Calculated properties

According to PBEsol+SOC, FeNiAu2 (P4mm) has a N(E) within ~0.2 eV of EF of 0.825 states/eV per atom, a maximum site-projected spin moment of 2.799 μ_B and a largest orbital moment magnitude on any atom of 0.062 μ_B. According to LDA, Ru2PtNiN (P4/mmm) (at 10 GPa) has a N(E) within ~0.2 eV of EF of 1.212 states/eV per atom. According to HSE06, Cu3Li (No. 221) has a N(E) within ~0.2 eV of EF of 0.285 states/eV per atom. At the r²SCAN+D3(BJ) level, NbSn2S6 (No. 12) shows a N(E) within ~0.2 eV of EF of 0.208 states/eV per atom, a shear modulus (VRH average) of 23.89 GPa, an E_VRH of 59.00 GPa and a VRH Poisson's ratio of 0.235. At the r2SCAN level, CoPdAu2Sn4 (No. 12) ((100)-plane biaxial strain: -2.4%) shows a N(E) within ~0.2 eV of EF of 0.505 states/eV per atom, an energy relative to the unstrained structure of 13.51 meV/atom and an average in-plane stress (tensile positive) of -4.177 GPa. According to HSE06, MoRuCoAl (No. 47) (in the TaRuCoAl lattice) has a N(E) within ~0.2 eV of EF of 0.257 states/eV per atom, a spin polarisation near the Fermi level of 42.96 % and a maximum site-projected spin moment of 1.846 μ_B. According to PBEsol, PdGaCl6 (No. 2) has a N(E) within ~0.2 eV of EF of 0.618 states/eV per atom. According to PBEsol, ZrMoCN (No. 160) has a N(E) within ~0.2 eV of EF of 0.365 states/eV per atom and a Fermi-surface average of vF of 5.078 10⁵ m/s. According to HISS, MnCo2Ge (Fm-3m) has a N(E) within ~0.2 eV of EF of 0.373 states/eV per atom, a spin polarisation near the Fermi level of -51.00 % and a maximum site-projected spin moment of 4.212 μ_B. In experiments on it, the ordered moment is 3.6 μB (L21, for Mn). At the HISS level, YHfPt6 (No. 123) shows a N(E) within ~0.2 eV of EF of 0.314 states/eV per atom. According to r2SCAN, Ti6CrSb2 (No. 38) (external pressure of 9 GPa) (remark: doubtful: the average over energy may be far from the value at the Fermi level itself, and can even change the other way) has a N(E) within ~0.2 eV of EF of 0.980 states/eV per atom. At the r2SCAN level, LuAuSi (No. 187) (uniaxial strain ε = +0.75% along [0001]) shows a N(E) within ~0.2 eV of EF of 0.239 states/eV per atom. At the LDA level, Sn2ZrS4Te2 (P-3m1) (-2.25% uniaxial strain along [11-20], other dimensions held) shows a N(E) within ~0.2 eV of EF of 0.320 states/eV per atom. According to HSE06, BaAuSn3 (No. 107) (-3% (001) biaxial strain, out-of-plane dimension fixed) has a N(E) within ~0.2 eV of EF of 0.187 states/eV per atom. At the LDA level, TiAu4 (I4/m) (+2% biaxial strain in the (001) plane, other dimensions held) (remark: doubtful: the average over energy may be far from the value at the Fermi level itself, and can even change the other way) shows a N(E) within ~0.2 eV of EF of 0.686 states/eV per atom. At the r2SCAN level, CrIr3 (Pm-3m) shows a N(E) within ~0.2 eV of EF of 0.664 states/eV per atom, a Fermi-surface average of vF of 6.115 10⁵ m/s, a spin polarisation near the Fermi level of 41.09 % and a maximum site-projected spin moment of 2.389 μ_B. According to HSE06, In3BAs2Sb2 (No. 25) has a N(E) within ~0.2 eV of EF of 0.084 states/eV per atom. At the LDA level, HfZrIr2Co2Pb2 (No. 115) shows a N(E) within ~0.2 eV of EF of 0.681 states/eV per atom, a spin polarisation near the Fermi level of 34.42 % and a maximum site-projected spin moment of 0.702 μ_B. At the PBEsol level, UAu2 (No. 191) (remark: not the ground state) shows a N(E) within ~0.2 eV of EF of 1.660 states/eV per atom, a Fermi-surface average of vF of 1.843 10⁵ m/s, a spin polarisation near the Fermi level of 72.41 % and a maximum site-projected spin moment of 2.071 μ_B. As measured, UAu2 (P6/mmm) has an ordered moment of 1 μB (for U, 2 K, magnetometry and neutron diffraction). According to HSE06, Hf4AlC2Te (No. 187) has a N(E) within ~0.2 eV of EF of 0.163 states/eV per atom. At the r2SCAN level, PdAu6In2 (No. 12) shows a N(E) within ~0.2 eV of EF of 0.269 states/eV per atom. According to r²SCAN+rVV10, TiRu2Al5 (No. 47) has a N(E) within ~0.2 eV of EF of 0.296 states/eV per atom. According to r²SCAN+rVV10, LaZrN2 (No. 123) has a N(E) within ~0.2 eV of EF of 0.273 states/eV per atom and a Fermi-surface average of vF of 7.589 10⁵ m/s. At the WC level, rock-salt InP (No. 225) shows a N(E) within ~0.2 eV of EF of 0.542 states/eV per atom, a Fermi-surface average of vF of 7.510 10⁵ m/s, a shear modulus (VRH average) of 38.54 GPa, an E_VRH of 100.3 GPa, a second-order elastic constant C11 of 170.2 GPa and a second-order elastic constant C12 of 40.79 GPa. Experimentally, InP (F-43m) has a shear modulus of 34 GPa and a Young's modulus of 95 GPa (polycrystal).